Simulation summary

1. orthorhombic NbScBa$_{2}$O$_{6}$ [Pmm2], +2.4% biaxial strain in the (010) plane: DFT (PBEsol) mean atomic volume 14.4 Å³ per atom
2. tetragonal ordered InP$_{0.8}$Sb$_{0.2}$ [I-4]: GFN1-xTB (tight binding) mean atomic volume 27.8 Å³ per atom
3. hexagonal VTiN$_{2}$ [P-6m2], at 4 GPa: r2SCAN meta-GGA mean atomic volume 8.8 Å³ per atom
4. monoclinic CSi$_{3}$ [C2]: r2SCAN meta-GGA mean atomic volume 14.9 Å³ per atom
5. berthierite (FeSb$_{2}$S$_{4}$), at 8 GPa: DFT (PBEsol) mean atomic volume 17.2 Å³ per atom [expt.: FeSb2S4 (Pnma) at ambient pressure: volume 21.77 Å³/atom (diffraction)]
6. trigonal ordered Al$_{0.5}$In$_{0.5}$N [P3m1]: DFT-LDA mean atomic volume 12.6 Å³ per atom
7. hexagonal V$_{2}$RbCs$_{2}$F$_{9}$ [P6$_{3}$/mmc]: PBE+U mean atomic volume 19.3 Å³ per atom
8. tetragonal ZrZn$_{4}$Sb$_{2}$As$_{2}$ [P4/mmm]: DFT (PBEsol) mean atomic volume 21.8 Å³ per atom
9. SnGeSi14 [P-42m]: GFN1-xTB (tight binding) mean atomic volume 22.6 Å³ per atom
10. orthorhombic ordered Ga$_{0.5}$Al$_{0.5}$As [C222]: GFN1-xTB (tight binding) mean atomic volume 22.8 Å³ per atom
11. tetragonal MoSiC$_{2}$ [P-4m2], +2% biaxial strain in the (001) plane: DFT (PBE) mean atomic volume 12.1 Å³ per atom
12. Ti2S3Se [P3m1]: PBE+D3(BJ) mean atomic volume 19.0 Å³ per atom